DFT results

## Sr2Ca2Be3(SO4)F12 (P-4m2)
a hybrid's calculation of manganese's light (HSE06 ΔSCF on r²SCAN+U's structure, scaled to measurement) results
energy of Mn²⁺'s emission: 2.68 eV

## CaLaAlHfO6 (Pc, monoclinic)
a hybrid's calculation of manganese's light (HSE06 ΔSCF on r²SCAN+U's structure, scaled to measurement) results
energy of Mn²⁺'s emission: 1.47 eV